Calculated properties

DFT-LDA gives LaPt3 intermetallic [Pm-3m] (compare: elements) a DFT-LDA atomic volume of 17.72 A^3/atom and a LDA-calculated formation enthalpy ΔHf at 0 K of -0.820 eV atom⁻¹. Measurements on it find a volume of 16.91 Å³/atom (diffraction).
DFT-LDA gives HMn2N [P4/mmm] (compare: elements) a DFT-LDA atomic volume of 6.99 A^3/atom, a LDA-calculated formation enthalpy ΔHf at 0 K of -0.379 eV atom⁻¹ and a largest atomic magnetic moment in the local density approximation of 1.37 μ_B.